- SbTaO4 (Pmn21, #31): rSCAN effective mass of electrons 1.98 m_e
- NbSe2, sheet, -0.75% biaxial strain in its plane: DFT (r2SCAN) E_vac − EF 5.69 eV
- GaAl3PAs3 (R3m, #160), +2% biaxial strain in the (0001) plane: DFT (PBE) cell length a 4.096 Å, c 38.97 Å, crystal density 3.576 g/cm3, average nearest-neighbor distance 2.460 Å, d_min(Al–first shell) 2.390 Å, largest Al–ligand distance in the first coordination shell 2.501 Å
- Ti2N2O (Cc, #9), -1.2% biaxial strain in the (001) plane: DFT (PBE) (remark: doubtful) hole eff. mass (directional harmonic avg.) 1.179 m_e
- MgCuP (Pnma, #62), +2% biaxial strain in the (100) plane, other dimensions held: hybrid DFT (HSE06) calculated direct band gap 1.370 eV
- antifluorite Mg2Sn: DFT (PBE) atomic volume 26.5 A^3/atom [experimental value: volume 25.80 Å³/atom (diffraction)]
- Sb2Fe2P3Cl3 (Pmm2, #25): DFT (PBEsol) calculated E_gap 0.00 eV
- 4H-SiC, +3% biaxial strain in the (0001) plane, other dimensions held: GFN1-xTB (tight binding) effective mass of electrons 0.56 m_e [experimental value: unstrained SiC (4H, P63mc): electron mass 0.36 m_e (conductivity)]
- ordered In0.5Ga0.5N (Pmn21, #31): DFT (PBE) atomic volume 13.8 A^3/atom
- Zn2AsBr (R3m, #160): PET-OMat-S (machine-learned potential) (remark: doubtful: it relaxed to a cell whose proportions differ from the given one's by over 8%) atomic volume 28.6 A^3/atom
- NiCr2P2O10 (P21/c): PBE+U enthalpy of formation -2.26 eV/atom
- TaNb2VO10 (Pm, #6), -0.75% uniaxial strain along [100]: PBE+D3(BJ) (remark: doubtful) effective mass of electrons 1.53 m_e
- rocksalt PbSe (Fm-3m, #225): DFT (r2SCAN) isotropic Poisson ratio (VRH) 0.260, isotropic aggregate VP 3.361 km/s, S-wave velocity of the polycrystalline material 1.915 km/s, Debye temperature from elastic constants 205.1 K [experimental value: Poisson's ratio 0.29 (300 K, from measured sound speeds, ultrasonic pulse-echo), longitudinal speed of sound 3220 m/s (NaCl type), transverse speed of sound 1760 m/s (NaCl type), Debye temperature 138 K (200 K, calorimetric)]
- Pb2HfTiO6 (Pmm2, #25), -0.8% biaxial strain in the (001) plane: r2SCANh (remark: doubtful: the step to a band edge, which was taken from another method's bands, may not hold here) calculated E_gap 3.50 eV
- t-Se, +2% uniaxial strain along [11-20]: PBE+D3+SOC (remark: doubtful: it relaxed to a cell whose proportions differ from the given one's by over 8%) effective mass of electrons 0.09 m_e
- HfS2, sheet, -2% uniaxial strain along a shortest lattice vector: HSEsol calculated direct band gap 2.722 eV
- AgCuPdSn (F-43m): DFT (PBEsol) N(E) within ~0.2 eV of EF 0.327 states/eV per atom, average electron speed at the Fermi level 10.20 10⁵ m/s
- beta-GaSe (P63/mmc), +1% biaxial strain in the (0001) plane: GLLB-SC calculated direct band gap 1.279 eV [experimental value: unstrained GaSe (P63/mmc): smallest direct gap 1.97 eV (powder, diffuse reflectance)]
- ordered Ge0.5Si2.5N4 (I-4, #82), -1% biaxial strain in the (110) plane: DFT (r2SCAN) (remark: doubtful) hole eff. mass (directional harmonic avg.) 1.360 m_e
- Ba2ZrNbO6 (P4/mmm): SevenNet-l3i5 (machine-learned potential) VRH shear modulus G 76.29 GPa, polycrystalline Young's modulus (Hill) 195.8 GPa, C11 284.2 GPa, C12 86.27 GPa, C13 84.12 GPa, C33 276.7 GPa
- AlBP2, sheet: DFT (r2SCAN) ionization potential (IP) 5.44 eV
- alpha-Cd3TeO6, +1% biaxial strain in the (001) plane: DFT (PBEsol) cell length a 5.571 Å, cell length b 5.721 Å, c 9.750 Å, crystal density 7.331 g/cm3, average nearest-neighbor distance 2.040 Å, d_min(O–first shell) 1.941 Å [experimental value: Cd3TeO6 (P21/c): a = 5.499, b = 5.639 Å (X-ray diffraction, on the paper's own axes)]
- LaAg2In (Fm-3m), +1.5% biaxial strain in the (110) plane: DFT (PBEsol) N(E) within ~0.2 eV of EF 0.404 states/eV per atom, average electron speed at the Fermi level 5.952 10⁵ m/s, energy difference ΔE with respect to the unstrained lattice 2.949 meV atom⁻¹, mean in-plane stress (negative in compression) 1.401 GPa
- ordered Sc0.6In0.4N (I4/mmm, #139): PET-OMAD-S (machine-learned potential) (remark: without LO-TO splitting) maximum zone-center phonon frequency (no LO-TO splitting) 605 1/cm
- ThPd4Al8 (I4/mmm, #139), on the lattice of ThCu4Al8: PET-OMat-S (machine-learned potential) bulk modulus B 158 GPa
- Rh2Ni (P-3m1): DFT (PBEsol) crystal density 11.61 g/cm3, average nearest-neighbor distance 2.552 Å, cell length a 2.635 Å, c 6.290 Å, average nearest-neighbor distance at the 12-coordinate Rh site 2.623 Å
- VSn2S6 (P-3m1, #164): r2SCAN+D3(BJ) calculated E_gap 0.00 eV
- Ba2PbTi3O9 (P4/mmm, #123), on the lattice of Ba2PbHf3O9: DFT (PBE) calculated direct band gap 1.742 eV
- Co3Al4 (Cm, #8): MEAM (force field) atomic volume 12.9 A^3/atom
- Ni3Ag3Sn2 (Pmm2, #25), -1.6% uniaxial strain along [001]: DFT (PBE) largest Ni–ligand distance in the first coordination shell 3.155 Å, mean lateral strain ε_lat 0.577 %
- CrVTe4 (P2/m): rev-vdW-DF2 cell length a 6.198 Å, cell length b 3.721 Å, c 6.565 Å, crystal density 6.728 g/cm3, average nearest-neighbor distance 2.691 Å, angle β between the conventional lattice vectors a and c 90.35 degrees
- Pt2Ge (P63/mmc): DFT (PBE) N(E) within ~0.2 eV of EF 0.536 states/eV per atom